At the HSE06 level, Ca4GdO(BO3)3 (space group Cm) (structure relaxed with r2SCAN+rVV10) (remark: on the structure from r²SCAN+rVV10) shows a high-frequency relative permittivity of 2.93.

At the BLYP level, C15 GdFe2 (space group Fd-3m) shows a volume of 16.9 A^3/atom.

According to GGA-PBEsol, Bi6Cu3S10I (space group Pnma) has a volume of 23.1 A^3/atom. Experimentally, it has a volume of 23.98 Å³/atom (296 K, diffraction).

According to LDA, Ta4AlC3 MAX phase has a lattice parameter along the a axis of 3.058 Å and a unit-cell edge length c of 24.315 Å. As measured, it has a = 3.1, c = 24.1 Å (α).

According to vdW-DF3-opt2, RuIn3 (space group P42/mnm) has a longitudinal sound velocity of 4.36 km/s, a transverse sound velocity of 2.47 km/s and a Debye temperature θ_D of 288 K. When RuIn3 (P42/mnm) is measured, the Debye temperature is 258 K (single crystal, calorimetric, specific heat).

According to optB86b-vdW, Cr2GeC MAX phase has a Cr spin moment of 0.67 μ_B.

According to HSE06+D3, rocksalt AgBr (space group Fm-3m) has a calculated E_g of 2.02 eV. As measured, it has a band gap of 2.5 eV (powder, UV-vis diffuse reflectance).

According to CAM-B3LYP, chalcopyrite CuGaSe2 (r2SCAN-optimized structure) has a calculated E_g (direct) of 3.81 eV. Measurements on it find a band gap of 1.68 eV (chalcopyrite, 300 K).

At the HSE06 level, Ca3ZrSi2O9 (space group P21/c) shows an ε(0) of 11.5. Experiment gives it a static permittivity of 10.6 (cuspidine, ceramic, microwave frequency).

According to revPBE, Reuss's bound, as under hydrostatic pressure, CuMnO2 (space group C2/m) has a compression modulus of 68 GPa. Experimentally, it has a bulk modulus of 116 GPa (monoclinic distorted delafossite, powder, synchrotron XRD in diamond anvil cell).

At the optB86b-vdW level, Ti2InC MAX phase shows a G (polycrystalline average) of 102 GPa, an effective isotropic Young modulus Y of 244 GPa, a Poisson's ratio (polycrystalline average) of 0.200, a C11 of 294 GPa, a C12 of 70.6 GPa and a C13 of 59.4 GPa.

According to r²SCAN, RhSn2 (space group I4/mcm) has a lattice parameter along the a axis of 6.435 Å and a unit-cell edge length c of 5.710 Å. As measured, RhSn2 (I4/mcm) has a = 6.398, c = 5.643 Å (CuAl2 type, quenched from above 500 C).

At the PET-OMATPES (a learned potential that was trained on r2SCAN), at its own relaxed structure and not DFT's level, MgZn2-type ScFe2 shows a volume of 14.6 A^3/atom. When ScFe2 (Fd-3m) is measured, the volume is 14.53 Å³/atom (diffraction).

At the G0W0@r2SCAN level, RbCu2VS4 (space group Ama2) (r2SCAN-optimized structure) shows a calculated E_g of 2.02 eV. When it is measured, the band gap is 1.45 eV (optical measurement).

According to B3LYP, tetragonal TlInSe2 has a volume of 31.9 A^3/atom. In the lab, it shows a volume of 27.77 Å³/atom (diffraction).

According to vdW-DF3-opt2, Lu5Ge3 (space group P63/mcm) has a lattice parameter along the a axis of 8.225 Å and a unit-cell edge length c of 6.152 Å. In experiments on it, a = 8.24, c = 6.17 Å (hexagonal).

At the vdW-DF-cx level, hübnerite (MnWO4) (remark: without LO-TO splitting) shows a highest phonon wavenumber at q = 0 (without LO–TO splitting) of 788 1/cm. Experimentally, it has a highest zone-centre phonon of 885 cm⁻¹ (Raman and IR spectroscopy).

At the r2SCAN+D3 level, CdI2-type VCl2 (space group P-3m1) (remark: in its own antiferromagnetic order) shows a magnetization M of 0.00 μ_B/atom.

According to vdW-DF-cx, Ni has a Ni spin moment of 0.68 μ_B. Experimentally, it has an ordered moment of 0.6 μB (fcc, for Ni, 0 K, neutron diffraction).

According to PBE0, L12 FePt3 (space group Pm-3m) has a Fe spin moment of 3.87 μ_B and a Pt spin moment of 0.59 μ_B. Experiment gives it an ordered moment of 3.3 μB (Cu3Au type, for Fe, 0 K, saturation moment).

According to r2SCANh, CaZn2P2 (space group P-3m1) has an E_f of -0.87 eV/atom.

According to LAK, SrFe2As2 (space group I4/mmm) (remark: the same as without the splitting, since it is a metal in LAK) has a highest Γ-point phonon frequency including LO-TO splitting of 245 1/cm.

At the B3LYP level, Ni3V2O8 (space group Cmce) shows a compression modulus of 133 GPa. In experiments on it, the bulk modulus is 139 GPa (kagome staircase, orthorhombic, 298 K, third-order Birch-Murnaghan fit, hydrostatic data up to 7.6 GPa, synchrotron powder XRD).

According to optB88-vdW, Heusler Pd2TiIn has a volume of 16.7 A^3/atom.